1. CuMgNiCoSe4 (space group P6_3/mmc, #194): r2SCAN+rVV10 cell volume per atom 17 Å3/atom
2. VNiSb (space group F-43m): DFT-r2SCAN cell volume per atom 17 Å3/atom
3. TiV2Se3 (space group P6_3/mmc, #194): r2SCAN+rVV10 cell volume per atom 18 Å3/atom
4. Sc2V3Sb4 (space group P-1, #2): r2SCAN+rVV10 cell volume per atom 22 Å3/atom
5. MgZrTe3 (space group R-3, #148): r2SCAN+rVV10 cell volume per atom 30 Å3/atom
6. ZnSc2GeO6 (space group P21/m): r2SCAN+U cell volume per atom 10 Å3/atom
7. iron(II) molybdate (space group C2/m, #12): r2SCAN+U cell volume per atom 13 Å3/atom
8. MnTi3N3 (space group P4/nmm, #129): DFT-r2SCAN cell volume per atom 10 Å3/atom
9. CoMn2S3 (space group C2, #5): r2SCAN+rVV10 cell volume per atom 20 Å3/atom
10. LuZrO3F (space group R3m, #160): DFT-r2SCAN cell volume per atom 12 Å3/atom
11. Mn4AlSnGe (space group P4/nmm): DFT-r2SCAN cell volume per atom 16 Å3/atom
12. Mn2Cu2ZnAl (space group C2/m, #12): DFT-r2SCAN cell volume per atom 14 Å3/atom
13. W3Sn2 (space group Cmcm, #63), NSP calculation: DFT-r2SCAN cell volume per atom 21 Å3/atom
14. CoF3 (space group C2/c): r2SCAN+U cell volume per atom 12 Å3/atom; vs experimental value: CoF3 (R-3c): volume 12.09 Å³/atom (diffraction)
15. tantalum nitride (space group P-6m2, #187): DFT-PBEsol cell volume per atom 11 Å3/atom; vs experimental value: TaN (P6/mmm): volume 11.31 Å³/atom (diffraction)
16. barium dimolybdate (space group P2_1/c, #14), NSP calculation: DFT-r2SCAN cell volume per atom 14 Å3/atom
17. strontium oxide (space group P6_3/mmc, #194): DFT-r2SCAN cell volume per atom 20 Å3/atom; vs experimental value: SrO (Fm-3m): volume 14.99 Å³/atom (diffraction)
18. NaWSi2 (space group P2_1/c, #14): DFT-r2SCAN cell volume per atom 18 Å3/atom
19. Sr2AlIrS5 (space group Cmcm): DFT-r2SCAN cell volume per atom 22 Å3/atom
20. MnMoO4 (space group P21): r2SCAN+U cell volume per atom 11 Å3/atom; vs experimental value: MnMoO4 (C2/m): volume 14.23 Å³/atom (diffraction)
21. TeSe (space group P1, #1): r2SCAN+rVV10 cell volume per atom 30 Å3/atom
22. U2CoIr3 (space group P6_3/mmc, #194): DFT-r2SCAN cell volume per atom 17 Å3/atom
23. BiRuSiO5 (space group C2/c, #15): DFT-r2SCAN cell volume per atom 12 Å3/atom
24. AgCu2SbO4 (space group Immm, #71): r2SCAN+rVV10 cell volume per atom 14 Å3/atom
25. BiMg3O5 (space group P1, #1): r2SCAN+rVV10 cell volume per atom 12 Å3/atom
26. Li5NbO4 (space group P2_1/m, #11), NSP calculation: DFT-r2SCAN cell volume per atom 9 Å3/atom
27. LaLuMg2 (space group Fm-3m, #225): DFT-r2SCAN cell volume per atom 29 Å3/atom
28. Sr3WP4 (space group R3c, #161): DFT-r2SCAN cell volume per atom 26 Å3/atom
29. FeCoAg2 (space group P4mm, #99): DFT-r2SCAN cell volume per atom 14 Å3/atom